Computed values

crystal, space group, system, measured, method, remark, result
BiAu₄In₄Sb₃, P4̄3m, -, -, HSE03, without LO-TO splitting, top optical phonon 133 cm-1
La3YO8, Cm, -, -, PBEsol, -, volume 14.5 Å³/atom
LiCdPSe4, I-4, -, -, r2SCAN, -, energy of formation -0.60 eV/atom
Al₂MgB₆, P6/mmm, -, -, PBEsol, -, energy of formation -0.13 eV/atom
CdK₂Br₃Cl, Cm, -, -, PBEsol, -, volume 30.6 Å³/atom
hcp Ag, -, -, -, r2SCAN, without LO-TO splitting, top optical phonon 161 cm-1
ordered SnS₀.₁₂₅Se₀.₇₅Te₀.₁₂₅, Cmmm, -, -, PBEsol, without LO-TO splitting, top optical phonon 165 cm-1
SnMg₃SrN₄, Cm, +1.5% biaxial strain in the (001) plane, -, SevenNet-0 (machine-learned potential), -, lowest optical phonon at the zone centre (negative if imaginary) 56.09 cm⁻¹
B20 AlPt, -, +3.6% uniaxial strain along [111], "unstrained AlPt (cubic chiral B20 (FeSi type), P213): band gap = 0 eV (metallic, no gap)", TPSS, -, theoretical band gap 0.00 eV
Sn₂Cu₂Ni, P6̄m2, +2.4% shear strain between [1-100] and [0001], -, MACE-MPA-0 (machine-learned potential), without LO-TO splitting, top optical phonon 221 cm-1
Cu₂Au₂Ag, C2/m, -, -, OFR2, -, energy of formation -0.01 eV/atom
Al₂GaPAs₂, I4̄m2, +1% uniaxial strain along [001], -, PBEsol, -, "energy relative to the unstrained cell 0.511 meV/atom; uniaxial stress, positive in tension 0.773 GPa"